Computed values

## Sc3TiN4 (Pm-3m)
PBEsol results
shear modulus (Hill average): 184.2 GPa
Young's modulus (Hill average): 437.6 GPa
elastic constant C11: 486.3 GPa
elastic constant C12: 107.4 GPa
elastic constant C44: 180.7 GPa

## ScMgS2I (I-4m2, no. 119)
PET-MAD-S 1.6+D3(BJ) (machine-learned potential) results
shear modulus (Hill average): 17.39 GPa
Young's modulus (Hill average): 47.09 GPa
elastic constant C11: 66.40 GPa
elastic constant C12: 39.50 GPa
elastic constant C13: 45.74 GPa
elastic constant C33: 100.5 GPa

## rock-salt ZrN (Fm-3m), at 10 GPa
CHGNet 0.3.0 (machine-learned potential) results
shear modulus (Hill average): 49.08 GPa
Young's modulus (Hill average): 138.5 GPa
elastic constant C11: 358.7 GPa
elastic constant C12: 210.0 GPa
elastic constant C44: 36.94 GPa
Poisson's ratio (Hill average): 0.411
experiment: ZrN (Fm-3m) at ambient pressure: C11 = 471 GPa (295 K, neutron scattering), C12 = 88 GPa (295 K, neutron scattering), C44 = 138 GPa (295 K, neutron scattering), Poisson's ratio = 0.25; ZrN (cubic rocksalt, Fm-3m) at ambient pressure: shear modulus = 157 GPa; ZrN (fcc, Fm-3m) at ambient pressure: Young's modulus = 510 GPa

## AlSc2N3 (P4/mmm, no. 123)
r²SCAN results
shear modulus (Hill average): 174.9 GPa
Young's modulus (Hill average): 415.6 GPa
elastic constant C11: 466.8 GPa
elastic constant C12: 62.01 GPa
elastic constant C13: 131.3 GPa